crystal & symmetry & method & cell volume per atom [Å³/atom] & measured \\
\hline
cubic MgKH3 & Pm-3m & rev-vdW-DF2 & 12.7 & volume = 13.04 Å³/atom (diffraction) \\
orthorhombic ZrLu2Se4 & Cmmm & r²SCAN+rVV10 & 23.9 & - \\
SnBO2F & C2 & r²SCAN+rVV10 & 14.6 & - \\
TlCrF4 & P4/mmm & r²SCAN & 15.5 & - \\
tetragonal Ga8Pd2Ru6La & I4/mmm & r²SCAN & 15.3 & - \\
cubic AgMgSb & F-43m & r²SCAN & 23.0 & AgMgSb (I-4c2): volume = 22.27 Å³/atom (diffraction) \\
monoclinic Bi3La2Te3I9 & Cm & HSE06+D3 & 38.6 & - \\
tetragonal InCuPd5Fe & P4/mmm & r²SCAN & 14.8 & - \\